DFT results

GeSi5N8 [I-4]; revPBE; calculated band gap: 3.45 eV
Ga2TeSe, sheet; PET-MAD-S 1.6 (machine-learned potential); average in-plane Young's modulus of the sheet: 62.95 N/m
α-gallium(III) oxide, (0001) biaxial strain, ε = +2%; GW (G0W0 from PBE); calculated band gap: 4.03 eV [expt.: unstrained Ga2O3 (α, corundum, R-3c): band gap 5.1 eV]
AlAsLaP [P3m1, no. 156]; MS2; mean atomic volume: 28.3 Å³/atom
Ni-Ag-Cu-Sn compound Ni₄AgCuSn₂ [R3̄m, no. 166], (101̄0) biaxial strain, ε = +1.5%; PBE; unit-cell parameter a: 4.259 angstrom; cell parameter along the c axis: 21.53 angstrom; volumetric mass density: 9.334 g/cm³; average nearest-neighbor distance ⟨d_NN⟩: 2.592 angstrom; minimum distance from Sn to its nearest neighbors: 2.588 angstrom; longest Sn bond length in the first coordination shell: 3.111 angstrom
Cd2ZnTe3 [I-4m2]; PBE; mean atomic volume: 33.9 Å³/atom
CuZnO2 [P3m1]; PBEsol; calculated band gap: 0.00 eV
SnGeSi2O8 [C2], -1.5% biaxial strain in the (001) plane; PBE; elastic strain energy: 0.906 meV atom⁻¹; ⟨σ_∥⟩ (tension positive): -0.608 GPa
Zr-Al-Pb-Sn compound Zr₁₀AlPb₆Sn [P3̄1m, no. 162], +2.25% [112̄0] uniaxial strain; LDA; near-Fermi-level density of states (DOS, window half-width ≈ 0.4 eV): 0.643 states/eV per atom
A15 SnZr₃; LDA; mean atomic volume: 21.2 Å³/atom [expt.: volume 22.31 Å³/atom (diffraction)]
indium(I) oxide [Pn3̄m, no. 224]; LDA (remark: without LO-TO splitting); ω_max(Γ): 336 cm-1
F₂HfTe [P4/mmm, no. 123]; WC; mean atomic volume: 23.4 Å³/atom